Simulation summary

MgTi$_2$Ir in Fm$\bar{3}$m, No. 225 by PBEsol => bulk modulus 157 GPa
Cs$_2$Na$_2$Mg$_4$SbAs$_3$ in I4mm, No. 107 by WC => volume 30.0 Å³ per atom
LaBiTiAlO$_6$ in R3, No. 146 by MACE-MPA-0 (machine-learned potential) => bulk modulus 153 GPa
BeZnCd2S2Se2 in Pm by r2SCAN+D3(BJ)+SOC => volume 22.0 Å³ per atom
TiPdSi in P-62m by r²SCAN => density 6.842 g/cm³, mean distance to the nearest neighbour 2.507 Å, lattice constant a 6.411 Å, lattice constant c 3.731 Å, mean distance from the Pd site to its 12 nearest neighbours 2.756 Å
CaIn$_2$O$_4$ in Fd$\bar{3}$m, No. 227 by PBEsol => lowest optical phonon at the zone centre (negative if imaginary) 90.26 cm⁻¹, mean electronic relative permittivity 4.074, long-wavelength refractive index (mean over directions) 2.018, birefringence (extraordinary less ordinary index) 0.000
Cd6Te5Se in Cm, +2.25% biaxial strain in the (010) plane, other dimensions held by PBEsol => lowest optical phonon at the zone centre (negative if imaginary) 28.38 cm⁻¹
LaSeF in R$\bar{3}$m, No. 166 by r²SCAN => volume 25.3 Å³ per atom
LiBa$_2$AgAs$_2$ in P$\bar{6}$m2, No. 187 by PET-MAD-S 1.6 (machine-learned potential) => volume 27.5 Å³ per atom
AgCuAl in Fmmm, No. 69 by r2SCAN+rVV10 => calculated band gap 0.00 eV
MgTe in Fm$\bar{3}$m, No. 225, +0.5% (001) biaxial strain by r²SCAN => volume 26.4 Å³ per atom [observed: unstrained MgTe (P63mc): volume = 33.00 Å³/atom (diffraction)]
Sr$_2$La$_2$Ag$_2$Se$_3$S$_3$ in Cm, No. 8 by PET-OMAD-S (machine-learned potential) => bulk modulus 40 GPa
Ta$_5$Pt in Cmmm, No. 65 by EAM (force field) => volume 17.9 Å³ per atom
Ru$_2$CuAl$_3$ in P4/mmm, No. 123 by HSE06 => energy of formation -0.74 eV per atom
Sn$_2$Ge$_2$S$_3$Se in Cm, No. 8, +1% (001) biaxial strain by PBEsol => energy relative to the unstrained cell 1.129 meV/atom, mean in-plane stress, positive in tension 0.789 GPa
Ti$_2$CuGe in P4/mmm, No. 123 by r²SCAN => volume 14.7 Å³ per atom